DFT results

Within MS1, TiNi2Ga in P4/mmm (-0.8% biaxial strain in the (001) plane) is found to have an average volume per atom of 12.6 Å3/atom. In the lab, unstrained TiNi2Ga (Fm-3m) shows a volume of 12.71 Å³/atom (diffraction).